* Sn2TeSe [R3m]: hybrid DFT (HSE06) calculated Eg^dir 0.24 eV, calculated band-gap energy (incl. SOC) 0.09 eV
* orthorhombic SrTeSe₃ [Pnma]: hybrid DFT (HSE06) calculated Eg^dir 0.56 eV
* YScO3 [Pnma]: hybrid DFT (HSE06) calculated Eg^dir 6.33 eV, calculated band-gap energy (incl. SOC) 6.33 eV [experimental value: YScO3 (amorphous): band gap = 6.0 eV (film)]
* Ge4Se3S [Pmn21]: hybrid DFT (HSE06) calculated Eg^dir 1.19 eV, calculated band-gap energy (incl. SOC) 1.13 eV [experimental value: GeS0.25Se0.75 (alloy, Pnma): band gap = 1.27 eV (nanostructure, diffuse reflectance)]
* Na₄Ga₃Ge₃O₁₂(BH₄) sodalite: hybrid DFT (HSE06) calculated Eg^dir 5.57 eV
* tetragonal ordered CsI₀.₂₅Cl₀.₇₅ [P4/mmm]: r2SCAN+rVV10 calculated Eg^dir 4.56 eV
* triclinic Mg₂Hf₅O₁₂ [P-1]: hybrid DFT (HSE06) calculated Eg^dir 6.35 eV, theoretical density 8.57 g/cc, energy above the convex hull of competing phases 40 meV/atom
* monoclinic Mn₅Ge₄O₁₈ [C2/m]: hybrid DFT (HSE06) calculated Eg^dir 3.01 eV
* ferroelectric Sn₂P₂S₆: hybrid DFT (HSE06) calculated Eg^dir 2.73 eV, calculated band-gap energy (incl. SOC) 2.54 eV
* Cd2Sn2Sb3As [C2]: hybrid DFT (HSE06) calculated Eg^dir 0.16 eV, calculated band-gap energy (incl. SOC) 0.00 eV
* trigonal Cs₂TeO₃ [P321]: hybrid DFT (HSE06) calculated Eg^dir 4.87 eV, calculated band-gap energy (incl. SOC) 4.71 eV
* NaAg3Ge4Si3S12 [R3c]: hybrid DFT (HSE06) calculated Eg^dir 3.31 eV, calculated band-gap energy (incl. SOC) 3.24 eV
* AgAl(CO3)(OH)2 [Imma]: hybrid DFT (HSE06) calculated Eg^dir 4.46 eV, calculated band-gap energy (incl. SOC) 4.42 eV
* monoclinic ordered Ge₀.₅Si₀.₅ [P2₁]: hybrid DFT (HSE06) calculated Eg^dir 1.12 eV, calculated band-gap energy (incl. SOC) 0.94 eV [experimental value: Ge0.5Si0.5 (alloy, amorphous): optical gap = 1.45 eV (film, hydrogenated a-Si,Ge:H, about 50 at.% Ge, glow discharge, Tauc plot)]
* K6Li4O5 [P2221]: hybrid DFT (HSE06) calculated Eg^dir 2.63 eV, theoretical density 2.29 g/cc, energy above the convex hull of competing phases 30 meV/atom
* tetragonal RaBa₁₂O₆(O₂)₇ [I4/mmm]: hybrid DFT (HSE06) calculated Eg^dir 3.24 eV, calculated band-gap energy (incl. SOC) 2.85 eV
* monoclinic Ba₃Zr₂S₇ [C2/m]: hybrid DFT (HSE06) calculated Eg^dir 1.83 eV [experimental value: Ba3Zr2S7 (P42/mnm): band gap = 1.28 eV (single crystal, 295 K, photoluminescence peak)]
* CaMgS2 [I41/amd]: hybrid DFT (HSE06) calculated Eg^dir 3.96 eV
* orthorhombic HfSb₂O₅ [Pbcn]: hybrid DFT (HSE06) calculated Eg^dir 3.36 eV, calculated band-gap energy (incl. SOC) 3.23 eV, theoretical density 6.60 g/cc, energy above the convex hull of competing phases 90 meV/atom
* triclinic Y₅V₂O₁₂ [P-1]: r2SCAN+U calculated Eg^dir 1.05 eV, calculated band-gap energy (incl. SOC) 1.05 eV
* SrCaSi2P4 [I-4]: HSEsol calculated Eg^dir 1.99 eV, calculated band-gap energy (incl. SOC) 1.94 eV, theoretical density 2.94 g/cc, energy above the convex hull of competing phases 32 meV/atom
* tetragonal ordered Hg₀.₇₅Zn₀.₂₅Se [I-42m]: hybrid DFT (HSE06) calculated Eg^dir 0.35 eV, calculated band-gap energy (incl. SOC) 0.22 eV, theoretical density 7.37 g/cc, energy above the convex hull of competing phases 7 meV/atom
* tetragonal Hf₃Au₄Sn₄ [I-42m]: hybrid DFT (HSE06) calculated Eg^dir 1.29 eV, calculated band-gap energy (incl. SOC) 0.60 eV
* Ba7Nb2O12 [R32]: hybrid DFT (HSE06) calculated Eg^dir 4.59 eV
* hexagonal Mg₃BN₃: DFT (r2SCAN) calculated Eg^dir 1.83 eV
* orthorhombic HfSi₅N₈ [Pnma]: hybrid DFT (HSE06) calculated Eg^dir 3.82 eV, calculated band-gap energy (incl. SOC) 3.65 eV, theoretical density 4.61 g/cc, energy above the convex hull of competing phases 43 meV/atom
* cubic Cd₆GeTe₈ [F-43m]: hybrid DFT (HSE06) calculated Eg^dir 0.18 eV
* orthorhombic KY₂CuS₄ [Cmcm]: hybrid DFT (HSE06) calculated Eg^dir 2.05 eV, calculated band-gap energy (incl. SOC) 1.90 eV
* orthorhombic ordered Mg₀.₅Zn₀.₅As [Pca2₁]: hybrid DFT (HSE06) calculated Eg^dir 1.61 eV, calculated band-gap energy (incl. SOC) 1.28 eV
* orthorhombic Mg₃In₂Si₃O₁₂ [Pnma]: hybrid DFT (HSE06) calculated Eg^dir 5.47 eV
* rhombohedral Sr₁₁Pb₄W₃N₁₂ [R3]: hybrid DFT (HSE06) calculated Eg^dir 2.05 eV, calculated band-gap energy (incl. SOC) 1.76 eV
* monoclinic NaCu₃Sn₂O₆ [C2/m]: hybrid DFT (HSE06) calculated Eg^dir 1.82 eV, calculated band-gap energy (incl. SOC) 1.81 eV [experimental value: NaCu3Sn2O6 (C2/c): band gap = 2.2 eV (powder, diffuse reflectance at room temperature)]